PBE+U predicts that orthorhombic Rb2KNi2O4 [Cmcm] has a largest local magnetic moment (spin contribution) of 1.050 μ_B.
HSE06 gives a freestanding sheet of MoZrTaS6 a largest local magnetic moment (spin contribution) of 2.099 μ_B.
LDA gives inverse Heusler Mn2CoAl (same cell size and shape as Mn2CoSi) (remark: doubtful) a largest local magnetic moment (spin contribution) of 2.123 μ_B.
PBE gives Bi2RuFeO6 [R3] (-4.5% biaxial strain in the (0001) plane, other dimensions held) a largest local magnetic moment (spin contribution) of 3.569 μ_B, an energy difference ΔE with respect to the unstrained lattice of 64.34 meV atom⁻¹ and an average in-plane stress (σ_xx + σ_yy)/2 (tensile > 0) of -19.43 GPa.
PBEsol gives CoZnO2 [P3m1] a largest local magnetic moment (spin contribution) of 2.507 μ_B.
PBE predicts that hexagonal Co2RhNiP2 [P-62m] (+2% uniaxial strain parallel to [0001]) has a largest local magnetic moment (spin contribution) of 0.555 μ_B, an energy difference ΔE with respect to the unstrained lattice of 1.030 meV atom⁻¹ and a uniaxial stress σ (positive in tension) of 1.632 GPa.
WC predicts that orthorhombic CrFeAs2 [Pmc2_1] has a largest local magnetic moment (spin contribution) of 1.204 μ_B.
r2SCAN predicts that FeAu2F8 [P21/c] has a largest local magnetic moment (spin contribution) of 3.930 μ_B.
r2SCAN predicts that monoclinic Na3LiFe4O8 [C2/m] has a largest local magnetic moment (spin contribution) of 4.100 μ_B.
r2SCAN gives orthorhombic InCr2Fe3O9 [Cmcm] a largest local magnetic moment (spin contribution) of 4.000 μ_B.
PBE gives trigonal Cs2MnNiI6 [P-3m1] (-3.6% uniaxial strain parallel to [1-100]) a largest local magnetic moment (spin contribution) of 4.299 μ_B, an energy difference ΔE with respect to the unstrained lattice of 2.718 meV atom⁻¹ and a uniaxial stress σ (positive in tension) of -0.589 GPa.
RPBE predicts that monoclinic Sb2RuAlO6 [C2/m] (12 GPa) (remark: doubtful) has a largest local magnetic moment (spin contribution) of 0.340 μ_B.
PBE gives monoclinic HfTi2VO8 [P2] (-2% uniaxial strain parallel to [010]) a largest local magnetic moment (spin contribution) of 0.882 μ_B.
r2SCAN predicts that monoclinic Na4BiVO6 [C2/c] has a largest local magnetic moment (spin contribution) of 1.650 μ_B.
PBE+U predicts that EuOs2C2 [Fddd] has a largest local magnetic moment (spin contribution) of 6.710 μ_B.
PBE+U predicts that cubic CaVO3 (12 GPa) (remark: doubtful) has a largest local magnetic moment (spin contribution) of 1.078 μ_B.
vdW-DF-cx gives TlNaNiF4 [I4mm] a largest local magnetic moment (spin contribution) of 1.672 μ_B.
PBE+U predicts that trigonal Mg2Ni2Nb2O9 [P-3c1] has a largest local magnetic moment (spin contribution) of 1.790 μ_B.
vdW-DF-cx gives rhombohedral Mn2P2S3Se3 [R3] (biaxial ε_∥ = +3%, (0001) plane) a largest local magnetic moment (spin contribution) of 4.285 μ_B. In the lab, unstrained MnPS1.5Se1.5 (alloy, layered rhombohedral, MnPSe3 type, R-3) shows an ordered moment of 4.37 μB (for Mn, 15 K, neutron magnetic PDF).
PBE predicts that cubic MnZn4 [Im-3m] (-1% uniaxial strain parallel to [001]) (remark: not the ground state) has a largest local magnetic moment (spin contribution) of 2.831 μ_B, an energy difference ΔE with respect to the unstrained lattice of -0.246 meV atom⁻¹ and a uniaxial stress σ (positive in tension) of 0.081 GPa.
PBE predicts that cubic Ti2AlSe4 [Fd-3m] (9 GPa) (remark: doubtful) has a largest local magnetic moment (spin contribution) of 0.216 μ_B.
r2SCAN predicts that cubic MnCoCr4O8 [F-43m] has a largest local magnetic moment (spin contribution) of 4.420 μ_B.
PBEsol predicts that double perovskite Ba2NdNbO6 has a largest local magnetic moment (spin contribution) of 2.789 μ_B.
PBE predicts that rhombohedral BiFe2AlO6 [R3] (applied [1-100]–[0001] shear of +1.2%) has a largest local magnetic moment (spin contribution) of 3.710 μ_B, an energy difference ΔE with respect to the unstrained lattice of 0.260 meV atom⁻¹ and a τ of 0.629 GPa.